{"compound": "ordered Sn₀.₅Si₁.₅GeC", "space_group": "Cmm2, orthorhombic", "method": "PBEsol", "density of states within about 0.2 eV of the Fermi level [states/eV per atom]": 0.215}
{"compound": "LiLaZn₄Ge₄", "space_group": "P4mm, tetragonal", "system": "-1.5% uniaxial strain parallel to [110]", "method": "RPBE", "density of states within about 0.2 eV of the Fermi level [states/eV per atom]": 0.183}
{"compound": "hcp Cd", "system": "(0001)-plane biaxial strain: +2%", "method": "LDA", "density of states within about 0.2 eV of the Fermi level [states/eV per atom]": 0.246, "mean in-plane stress, positive in tension [GPa]": 3.241}
{"compound": "NiAs-type CrSe", "space_group": "P6₃/mmc, hexagonal", "method": "PBE", "remark": "not the ground state", "density of states within about 0.2 eV of the Fermi level [states/eV per atom]": 0.576, "spin polarisation near the Fermi level [%]": 36.17, "largest spin moment on one atom [μB]": 3.557, "experiment": "ordered moment = 2.9 μB (powder, for Cr, in the basal plane, neutron diffraction)"}